Computed values

Task: estimate the PBE+D3(BJ) result for MgO2Sn (P4mm) (at 4 GPa).
Answer: lattice constant a 3.814 Å, length of lattice vector c 4.133 Å, ρ_calc 4.835 g/cm3, avg. NN distance r_NN 2.041 Å and mean Mg-site bond distance (CN = 4) 1.992 Å

Q: What does PBEsol give for lithium-intercalated graphite (C6Li) (+3% equibiaxial strain in (0001))?
A: The lattice constant a is 4.439 Å, the length of lattice vector c is 3.649 Å, the ρ_calc is 2.107 g/cm3, the avg. NN distance r_NN is 1.601 Å, the shortest Li–X distance (X in the first shell) is 2.350 Å and the distance from lithium to the furthest atom in its first coordination sphere is 2.350 Å.
Experiment gives unstrained C6Li (P6/mmm) a = 4.32, c = 3.7 Å (in situ neutron powder diffraction).

Task: estimate the PBEsol result for Na6MnTe4 (P63mc) (spins ferromagnetic).
Answer: lattice constant a 9.986 Å, length of lattice vector c 7.582 Å, ρ_calc 3.567 g/cm3 and avg. NN distance r_NN 2.910 Å
In experiments on Na6MnTe4 (P63mc), a = 10.14, c = 7.748 Å (diffraction).

Q: What does PBEsol give for Ag2Al3Co (P3m1) (NSP calculation)?
A: The lattice constant a is 2.834 Å, the length of lattice vector c is 12.88 Å, the ρ_calc is 6.591 g/cm3 and the avg. NN distance r_NN is 2.625 Å.